Task: estimate the DFT-r2SCAN result for monoclinic HfNbFeSi2 in C2/m, No. 12.
Answer: quadrupole coupling size (Nb) 46.7 MHz, highest NQR line (Nb) 7.31 MHz, field gradient Vzz (Fe) 4.71 ×10²¹ V/m² and field gradient's asymmetry (Fe) 0.17

Task: estimate the DFT-r2SCAN result for monoclinic V6Ru5Ir in P2/m, No. 10.
Answer: states at the Fermi level 0.45 per eV per atom

Task: estimate the DFT-HSE06 result for Co2TeSe3 in C2/m.
Answer: calculated band gap 0.00 eV

Q: What does DFT-r2SCAN give for orthorhombic YCoRu in Imma, No. 74?
A: The states at the Fermi level per eV per atom of its element (Y 4d) is 0.37, the states at the Fermi level per eV per atom of its element (Co 3d) is 0.50 and the states at the Fermi level per eV per atom of its element (Ru 4d) is 0.60.

Q: What does DFT-r2SCAN give for orthorhombic ScZnSi in Pnma, No. 62?
A: The field gradient Vzz (Sc) is -0.88 ×10²¹ V/m², the field gradient's asymmetry (Sc) is 0.24, the quadrupole coupling size (Sc) is 4.68 MHz, the highest NQR line (Sc) is 0.996 MHz, the field gradient Vzz (Zn) is 2.92 ×10²¹ V/m² and the field gradient's asymmetry (Zn) is 0.17.

Task: estimate the DFT-HSE06 result for Sr2MgMoO6 in P21/c.
Answer: calculated least direct gap 3.56 eV and calculated band gap with spin-orbit coupling 3.56 eV
Experiment gives Sr2MgMoO6 (I4/m) a band gap of 2.7 eV (powder, diffuse reflectance).

Q: What does r²SCAN+U give for monoclinic InMoO4 in C2/c, No. 15?
A: The Neel temperature is 38 K, the mean field temperature is 81 K, the Curie Weiss temperature is -89 K, the magnon bandwidth is 42 meV, the fastest magnon speed is 16 km/s and the slowest magnon speed is 7.3 km/s.

Q: What does r²SCAN+rVV10 give for BaSrCuS3 in Cmcm?
A: The mean Bader charge (Ba) is 1.48 e, the mean Bader charge (Sr) is 1.51 e, the mean Bader charge (Cu) is 0.53 e and the mean Bader charge (S) is -1.17 e.

Task: estimate the DFT-r2SCAN result for monoclinic CaSeO3 in P21, No. 4.
Answer: mean Bader basin volume (Ca) 12.1 Å³, mean Bader basin volume (Se) 19.3 Å³ and mean Bader basin volume (O) 16.3 Å³

Task: estimate the r²SCAN+rVV10 result for Na2In2TeS3 in C2.
Answer: energy above hull 64 meV/atom, cohesive energy 3.37 eV/atom, density 3.70 g/cm³ and formation energy with spin-orbit coupling -0.958 eV/atom

Task: estimate the DFT-r2SCAN result for orthorhombic Ta4NbW3 in Pmmm, No. 47 (remark: metallic, and in good metals electrons carry most of the heat).
Answer: bulk over shear modulus 3.75, longitudinal sound speed 4.40 km/s, transverse sound speed 1.95 km/s, mean sound speed 2.20 km/s, Debye temperature 255 K and minimum lattice thermal conductivity 0.70 W/(m K)

Q: What does r²SCAN+rVV10 give for GaAl3Sb4 in P-43m?
A: The mean Bader basin volume (Ga) is 20.5 Å³, the mean Bader basin volume (Al) is 10.1 Å³ and the mean Bader basin volume (Sb) is 45.3 Å³.

Task: estimate the DFT-r2SCAN result for monoclinic Ca5Zn4 in C2/m, No. 12.
Answer: volume 27.7 Å³/atom

Q: What does r²SCAN+rVV10 give for monoclinic K2Ge3Te5 in C2/m, No. 12?
A: The calculated band gap is 0.12 eV.

Task: estimate the DFT-r2SCAN result for SbO(SO4) in P-1.
Answer: bulk over shear modulus 1.71, longitudinal sound speed 4.70 km/s, transverse sound speed 2.70 km/s, mean sound speed 3.00 km/s, Debye temperature 372 K and minimum lattice thermal conductivity 0.98 W/(m K)

Task: estimate the DFT-r2SCAN result for SrSnTeO6 in P-31c.
Answer: bulk modulus 99 GPa